{"compound": "ZrO2", "space_group": "#68", "system": "point defect N_O, biaxial ε∥ = -3.6% on (110), 25% N", "method": "revPBE", "computed largest eigenvalue gap in the neighborhood of the Fermi level [eV]": 2.090, "computed electronic gap between occupied and empty levels [eV]": 0.000, "measured": "undoped ZrO2 (phase not stated): band gap = 5.8 eV (indirect)"}
{"compound": "1T-HfSe2", "space_group": "P-3m1", "system": "Zr substituting for Hf, 1 in 9", "method": "HSE06@PBE", "computed largest eigenvalue gap in the neighborhood of the Fermi level [eV]": 1.014, "computed electronic gap between occupied and empty levels [eV]": 1.014, "measured": "undoped HfSe2 (1T octahedral layered, P-3m1): band gap = 1.13 eV"}
{"compound": "BSb", "space_group": "#216", "system": "point defect Ga_B, 1-in-27 replacement", "method": "LDA", "computed largest eigenvalue gap in the neighborhood of the Fermi level [eV]": 0.676, "computed electronic gap between occupied and empty levels [eV]": 0.676}
{"compound": "Ga2Al3P4As", "space_group": "Cm", "method": "r²SCAN", "computed largest eigenvalue gap in the neighborhood of the Fermi level [eV]": 1.494, "computed electronic gap between occupied and empty levels [eV]": 1.494}
{"compound": "SiGe", "space_group": "P-6m2", "system": "under +0.8% of biaxial strain in the (0001) plane", "method": "r²SCANh", "computed largest eigenvalue gap in the neighborhood of the Fermi level [eV]": 1.022, "computed electronic gap between occupied and empty levels [eV]": 1.022, "measured": "Si0.5Ge0.5 (alloy, amorphous): optical gap = 1.45 eV (film, hydrogenated a-Si,Ge:H, about 50 at.% Ge, glow discharge, Tauc plot)"}
{"compound": "ordered Ge0.5Sn0.5O2", "space_group": "#31", "system": "neutral point defect Vac_O (next to 3 Ge), 24-atom simulation cell", "method": "HSE06@PBE", "computed largest eigenvalue gap in the neighborhood of the Fermi level [eV]": 1.074, "computed electronic gap between occupied and empty levels [eV]": 1.074}
{"compound": "ordered Mg0.4Zn0.6S", "space_group": "#160", "method": "PBE0", "computed largest eigenvalue gap in the neighborhood of the Fermi level [eV]": 4.255, "computed electronic gap between occupied and empty levels [eV]": 4.255}
{"compound": "MgTe", "space_group": "#181", "system": "neutral point defect Vac_Te, 24-atom simulation cell", "method": "r²SCAN", "computed largest eigenvalue gap in the neighborhood of the Fermi level [eV]": 0.812, "computed electronic gap between occupied and empty levels [eV]": 0.812, "measured": "undoped MgTe (phase not stated): band gap = 3.49 eV"}
{"compound": "HfTiZr2O8", "space_group": "#121", "system": "neutral point defect O_i, 24-atom simulation cell", "method": "PBE", "computed largest eigenvalue gap in the neighborhood of the Fermi level [eV]": 3.152, "computed electronic gap between occupied and empty levels [eV]": 3.152}
{"compound": "tetragonal PbTiO3", "space_group": "#99", "method": "PBE", "computed largest eigenvalue gap in the neighborhood of the Fermi level [eV]": 1.958, "computed electronic gap between occupied and empty levels [eV]": 1.958}
{"compound": "Pb6SeTe5", "space_group": "#2", "system": "point defect P_Te (site 2 of 3), 1-in-10 replacement", "method": "PBE", "computed largest eigenvalue gap in the neighborhood of the Fermi level [eV]": 0.547, "computed electronic gap between occupied and empty levels [eV]": 0.000}
{"compound": "alpha-BeI2", "space_group": "Ibam", "system": "B substituting for Be, 25% B", "method": "PBE+D3(BJ)", "computed largest eigenvalue gap in the neighborhood of the Fermi level [eV]": 2.001, "computed electronic gap between occupied and empty levels [eV]": 0.000}
{"compound": "GeSi5", "space_group": "#44", "system": "point defect As_Si (next to 4 Si), As doping level: 20%", "method": "vdW-DF-cx", "computed largest eigenvalue gap in the neighborhood of the Fermi level [eV]": 0.515, "computed electronic gap between occupied and empty levels [eV]": 0.000}
{"compound": "RbNbSe3", "space_group": "#6", "system": "neutral point defect Vac_Nb, 30-atom simulation cell", "method": "PBEsol", "computed largest eigenvalue gap in the neighborhood of the Fermi level [eV]": 0.377, "computed electronic gap between occupied and empty levels [eV]": 0.000}
{"compound": "beta-Mg3As2", "space_group": "#164", "system": "point defect Si_As, 1-in-12 replacement", "method": "LAK", "computed largest eigenvalue gap in the neighborhood of the Fermi level [eV]": 1.218, "computed electronic gap between occupied and empty levels [eV]": 0.000, "measured": "undoped Mg3As2 (cubic, Ia-3): band gap = 2.6 eV"}
{"compound": "ordered Cd0.5Hg0.5Te", "space_group": "#156", "system": "neutral point defect Vac_Te (next to 3 Cd and 1 Hg), 36-atom simulation cell", "method": "PBEsol", "computed largest eigenvalue gap in the neighborhood of the Fermi level [eV]": 0.223, "computed electronic gap between occupied and empty levels [eV]": 0.223}